Calculated properties

Calculations on cubic perovskite SRO (pressure: 2.5 GPa) with PBEsol yield a V/N of 11.8 Å3/atom. When SrRuO3 (Pnma) at ambient pressure is measured, the volume is 12.08 Å³/atom (diffraction).

With PBE, we obtain for SnGe3SeTe3 (space group Cm) (biaxially strained by +2% in the (001) plane) a V/N of 28.8 Å3/atom.

With PET-OMat-S (machine-learned potential), we obtain for W2Al (space group P42/mnm) a V/N of 15.5 Å3/atom.

With PBE, we obtain for IrWO4 (space group Pmmm) (uniaxial [100] strain of +0.5%) a V/N of 11.3 Å3/atom.

Calculations on PtSe (space group F-43m) with PET-MAD-S 1.6 (machine-learned potential) yield a V/N of 22.4 Å3/atom.

Calculations on AlSc2N3 (space group C2/c) (biaxially strained by +1.5% in the (100) plane) with PET-MAD-S 1.6 (machine-learned potential) yield a V/N of 10.6 Å3/atom.

With EAM (force field), we obtain for L10 NiFe (space group P4/mmm) (at 5 GPa) a V/N of 10.2 Å3/atom. As measured, NiFe (P4/mmm) at ambient pressure has a volume of 11.49 Å³/atom (diffraction).

With PET-MAD-S 1.6 (machine-learned potential), we obtain for GaIn2AlAs2P2 (space group Pmm2) a V/N of 24.2 Å3/atom.

Calculations on SnZr2HfS8 (space group Cm) with PBE+D3(BJ) yield a V/N of 22.1 Å3/atom.

Calculations on Al2GaB3As6 (space group P3m1) with PBEsol yield a V/N of 17.9 Å3/atom.

Calculations on Zn2SSe (space group P3m1) with LDA yield a V/N of 20.5 Å3/atom.

With LDA, we obtain for AlBiO3 (space group R3m) (biaxially strained by -1.2% in the (0001) plane) a V/N of 10.5 Å3/atom.

Calculations on Al2B2N3P (space group Pmm2) (at 2 GPa) with rev-vdW-DF2 yield a V/N of 11.9 Å3/atom.

With rigid-ion Morse (force field), we obtain for Sr2CaTi2O7 (space group I4mm) (-0.75% uniaxial strain along [001]) a V/N of 12.7 Å3/atom.

With r2SCAN, we obtain for cesium monoantimonide (space group F-43m) a V/N of 83.9 Å3/atom. In the lab, CsSb (P212121) shows a volume of 46.16 Å³/atom (diffraction).

With rigid-ion Morse (force field), we obtain for magnesium metasilicate (space group C2/m) a V/N of 10.2 Å3/atom. When MgSiO3 (Pbca) is measured, the volume is 10.42 Å³/atom (diffraction).